| Crystal | Symmetry | Case | Theory | Remark | Result | expt. |
|---|---|---|---|---|---|---|
| cubic ZrO₂ | - | - | DFT (PBE) | doubtful: it includes the strain energy of another functional's geometry | E_f -3.30 eV/atom | ZrO2 (monoclinic, P21/c): formation enthalpy = -261.5 kcal/mol (298 K) |
| WSe3 | Imma | - | DFT (PBE) | doubtful: it includes the strain energy of another functional's geometry | E_f -0.05 eV/atom | - |
| SnSrNa₂O₄ | No. 187 | -1.6% [0001] uniaxial strain | GLLB-SC | - | harmonic mean of the directional hole effective masses 3.014 m0 | - |
| SnCdZn4O6 | Cm | - | SevenNet-l3i5 (machine-learned potential) | - | bulk elastic modulus 98 GPa | - |
| Ni₂Co₂GeSi₃ | No. 6 | -2% [001] uniaxial strain | DFT (PBEsol) | - | atomic volume 11.9 Å3/atom | - |
| GaLa₂BO₆ | No. 225 | - | DFT (PBEsol) | - | theoretical min. direct gap 3.237 eV | - |
| ScBi2FeO6 | R3 | +2% biaxial strain in the (0001) plane | DFT (PBEsol) | - | lattice strain perpendicular to the (0001) planes -1.595 % | - |
| vacancy-ordered double perovskite Rb₂TeCl₆ | No. 225 | -2.4% (001) biaxial strain | PBE0@PBE | - | theoretical band gap 4.03 eV | unstrained Rb2TeCl6 (Fm-3m): optical gap = 2.38 eV (300 K, diffuse reflectance) |
| In₄PAs₂Sb | No. 6 | -2% [010] uniaxial strain | DFT (LDA) | - | energy difference ΔE with respect to the unstrained lattice 2.778 meV atom⁻¹; uniaxial stress (+ tensile, − compressive) -1.568 GPa | - |
| Mo₄S₄SeTe₃ | No. 156 | +1% (0001) biaxial strain | rev-vdW-DF2 | - | lattice parameter a 3.353 Å; c-axis lattice parameter 26.03 Å; D_calc 6.379 g/cm^3; avg. NN distance rNN 2.518 Å; minimum first-shell distance around S 2.432 Å; largest S–ligand distance in the first coordination shell 2.445 Å | - |
| Mg2Pb | P-3m1 | - | EAM (force field) | doubtful: it relaxed to a cell whose proportions differ from the given one's by over 8% | GH 13.48 GPa; E_VRH 36.13 GPa; stiffness matrix element C11 60.92 GPa; stiffness matrix element C12 29.75 GPa; stiffness matrix element C13 23.62 GPa; stiffness matrix element C33 62.97 GPa | Mg2Pb (Fm-3m): shear modulus = 28.3 GPa, Young's modulus = 68.2 GPa |
| CdBrI | No. 115 | - | DFT (LDA) | - | bulk elastic modulus 22 GPa | - |
| ordered MgS₀.₆Se₀.₄ | No. 160 | - | PET-MAD-S 1.6+D3(BJ) (machine-learned potential) | - | bulk elastic modulus 55 GPa | - |
| NiCo₂Si₆ | No. 71 | - | DFT (PBEsol) | - | E_f -0.56 eV/atom | - |
| ZnSiN2 | R3m | +0.8% biaxial strain in the (0001) plane | DFT (PBE) | - | lattice strain perpendicular to the (0001) planes -0.382 % | - |
| alpha-Ti₂O₃ | - | +1.5% [0001] uniaxial strain, lateral dimensions fixed | GFN1-xTB (tight binding) | - | average DOS within approximately ±0.2 eV of the Fermi level 1.865 states/eV per atom; energy difference ΔE with respect to the unstrained lattice 1.818 meV atom⁻¹; uniaxial stress (+ tensile, − compressive) 2.808 GPa | - |
| ThPt2Si2 | I4/mmm | -3.6% biaxial strain in the (100) plane, other dimensions held | PET-MAD-S 1.6 (machine-learned potential) | without LO-TO splitting | top zone-centre optical mode 520 cm^-1 | - |
| HfSSe | No. 156 | +1% (0001) biaxial strain | PBE+D3(BJ) | - | lowest ω_opt(Γ) (< 0 if imaginary) 108.0 cm^-1 | - |
| MoS3 | - | sheet, +1.5% uniaxial strain along a shortest lattice vector | DFT (r2SCAN) | doubtful: the cells may differ in a second way, such as a distortion that only some of them made, so their differences needn't come from the stated change | ionization energy 6.73 eV | - |
| CdI₂ | - | 2D form | DFT (PBEsol) | - | E_vac − E_CBM 3.86 eV | - |
| Cs2SeBr6 | Fm-3m | -1.2% uniaxial strain along [111] | MACE-MPA-0+D3(BJ) (machine-learned potential) | - | atomic volume 34.8 Å3/atom | - |
| Sn₂PbBaO₆ | No. 121 | - | DFT (PBE) | - | electron effective mass m* 0.48 m0 | - |
| Ga₂Ti₂Ca | No. 129 | lattice fixed to that of CaTi₂Pb₂ | SCAN | doubtful | net magnetic moment μ 0.61 Bohr magnetons per atom | - |
| ordered In₀.₇₅Ga₀.₂₅ | No. 65 | -3% (100) biaxial strain | PET-OMat-S (machine-learned potential) | - | energy difference ΔE with respect to the unstrained lattice 5.048 meV atom⁻¹; mean in-plane stress σ∥ (positive = tensile) -0.979 GPa | - |
| AlInCu₂O₄ | No. 164 | - | DFT (PBEsol) | - | electron effective mass m* 0.54 m0 | - |
| ZrSi₃O₈ | No. 160 | lattice fixed to that of GeSi₃O₈ | hybrid DFT (HSE06) | - | theoretical band gap 6.13 eV | - |
| SnHfS₄ | No. 65 | -1% (001) biaxial strain | PET-OMat-S (machine-learned potential) | - | energy difference ΔE with respect to the unstrained lattice 1.511 meV atom⁻¹; mean in-plane stress σ∥ (positive = tensile) -1.048 GPa | - |
| CuAgS | No. 63 | - | DFT (LDA) | doubtful: it relaxed to a cell whose proportions differ from the given one's by over 8% | theoretical min. direct gap 0.906 eV | CuAgS (room-temperature orthorhombic (beta), Cmc21): band gap = 1.25 eV (powder, 300 K, diffuse reflectance) |
| trigonal Te | P3121 | +2.4% uniaxial strain along [1-100], other dimensions held | DFT (PBEsol) | - | avg. NN distance rNN 2.895 Å; minimum first-shell distance around Te 2.892 Å; largest Te–ligand distance in the first coordination shell 2.901 Å | - |
| Ti₃Hf₄N₇ | No. 12 | +1% [010] uniaxial strain | DFT (PBEsol) | - | atomic volume 10.6 Å3/atom | - |
| Si₃CGe₂ | No. 8 | +2% (010) biaxial strain | DFT (PBEsol) | doubtful | energy difference ΔE with respect to the unstrained lattice 7.845 meV atom⁻¹ | - |
| hexagonal AlYO₃ | No. 194 | - | DFT (PBEsol) | - | relative energy E_rel (reference: Pm-3m structure) -21.47 meV atom⁻¹ | - |